{"formula": "Bi24CuSb7Te48", "sg": "Cm", "xc": "r2SCAN+rVV10", "shear modulus G [GPa]": 7, "Young's modulus [GPa]": 19}
{"formula": "Rb2SeCl4", "sg": "I4/mmm", "xc": "DD-r2SCANH with spin-orbit coupling", "energy by which the lowest direct gap exceeds the band gap with the DD-r2SCANH functional [eV]": 0.05}
{"formula": "3C-SrIrO3", "xc": "DFT-PBEsol", "net magnetic moment μ [μB/atom]": 0.0}
{"formula": "Rb4OI", "sg": "Cmcm", "xc": "r2SCAN+rVV10", "net magnetic moment μ [μB/atom]": 0.0}
{"formula": "LiPt7", "sg": "Fm-3m", "xc": "DFT-PBEsol", "bulk modulus [GPa]": 254}
{"formula": "foordite (SnNb2O6)", "xc": "HSEsol", "mean atomic volume [Å^3/atom]": 13, "experiment": "volume = 12.87 Å³/atom (diffraction)"}
{"formula": "InAlN2", "sg": "P21", "xc": "DFT-r2SCAN", "net magnetic moment μ [μB/atom]": 0.0}
{"formula": "Y3Cu2Al7", "sg": "R-3m", "case": "(10-10) facet", "xc": "DFT-r2SCAN", "specific surface energy [J/m²]": 1.4}
{"formula": "V6CoIr", "sg": "Pm-3", "xc": "DFT-r2SCAN", "theoretical VBM–CBM gap [eV]": 0.0}
{"formula": "Ti2TaSi2", "sg": "P4/mbm", "case": "(211) facet", "xc": "DFT-r2SCAN", "remark": "on (211), O next to Ta and Ti, H to Si and Ti", "Ea(H2O* dissociation, r2SCAN) [eV]": 0.26, "transition-state (TS) energy for H2O splitting at the r2SCAN level [eV]": -1.033}
{"formula": "Hf2TcFe3", "sg": "P63/mmc", "xc": "DFT-r2SCAN", "shear modulus G [GPa]": 76, "Young's modulus [GPa]": 199}
{"formula": "B2 TiRu", "xc": "DFT-r2SCAN", "shear modulus G [GPa]": 118, "Young's modulus [GPa]": 303}
{"formula": "MgIn2O4", "sg": "Imma", "xc": "DFT-HSE06", "theoretical smallest valence-to-conduction band separation at the same k-point [eV]": 2.97, "theoretical electronic band gap Eg with SOC included [eV]": 2.97}
{"formula": "Li8NbO6", "sg": "P-1", "xc": "r2SCAN+rVV10", "net magnetic moment μ [μB/atom]": 0.0}
{"formula": "Nb5Se4", "sg": "I4/m", "xc": "r2SCAN+rVV10", "elongation of the equilibrium morphology": 1.62, "Wulff shape flatness": 1, "dominant facet family's share of the equilibrium crystal shape (ECS) area [%]": 41, "area-averaged γ of the equilibrium crystal shape (ECS) [J/m²]": 1.024, "nanoparticle formation energy (size 5 nm) [eV per atom]": -0.659, "ECS sphericity": 0.90}
{"formula": "MnFe3Al4", "sg": "I4/mmm", "case": "(110) surface", "xc": "PET-MAD, on structures that it relaxed and DFT didn't", "remark": "on the MnFeAl2 side of (110), next to Mn", "activation energy for dissociative chemisorption of CH4(g) (ML potential energies and geometries) [eV]": 0.60, "ΔE‡(CH4* dissociation, MLIP//MLIP) [eV]": 0.70, "transition-state energy for CH4 dissociation (MLIP energies and geometries) [eV]": 0.60}